With LDA, we obtain for lithium hexafluorogermanate (P-31m) a volume of 9 Å³ per atom. Measurements on Li2GeF6 (P321) find a volume of 10.48 Å³/atom (diffraction).

With r2SCAN, we obtain for Cs2TlVSe4 (I-42m) (-0.75% uniaxial strain along [110]) a volume of 36 Å³ per atom.

With PBEsol, we obtain for boron arsenide (Fm-3m) a volume of 12 Å³ per atom. In the lab, BAs (F-43m) shows a volume of 13.63 Å³/atom (diffraction).

Calculations on LiAgAsCl6 (C2) with SevenNet-l3i5 (machine-learned potential) yield a volume of 29 Å³ per atom.

With PET-MAD-S 1.6 (machine-learned potential), we obtain for Nb2Pd (Fmmm) a volume of 17 Å³ per atom.

With PET-OMAD-S (machine-learned potential), we obtain for TaNbAs2 (Imm2) a volume of 17 Å³ per atom.

Calculations on HfTi3C2N2 (P4/mmm) with PBEsol yield a volume of 10 Å³ per atom.

With PET-OMat-S (machine-learned potential), we obtain for NaScS2 (P-3m1) a volume of 21 Å³ per atom.

Calculations on cobalt monoboride (Pnma) with r²SCAN+rVV10 yield a volume of 8 Å³ per atom. When CoB (Pnma) is measured, the volume is 7.86 Å³/atom (diffraction).

Calculations on CdPtF6 (R-3) with r2SCAN yield a volume of 14 Å³ per atom. In experiments on it, the volume is 13.82 Å³/atom (diffraction).

Calculations on Au2ZrAl (P4/mmm) with optB86b-vdW yield a volume of 18 Å³ per atom.

With HSE06, we obtain for AgCuHgSnS4 (I-4) (+1.5% biaxial strain in the (100) plane) a volume of 23 Å³ per atom.

With SevenNet-0 (machine-learned potential), we obtain for monoclinic gallium(III) sulfide (-1.2% biaxial strain in the (001) plane) a volume of 22 Å³ per atom. Measurements on unstrained Ga2S3 (Cc) find a volume of 21.34 Å³/atom (294 K, diffraction).

Calculations on TeSbI (P21/m) with LDA yield a volume of 35 Å³ per atom. In experiments on TeSbI (C2/m), the volume is 34.63 Å³/atom (diffraction).

Calculations on ZnCuSnSiAs4 (I-4) with PET-OMAD-S (machine-learned potential) yield a volume of 22 Å³ per atom.

Calculations on Ta3TiW4 (Cmmm) with r2SCAN yield a volume of 17 Å³ per atom.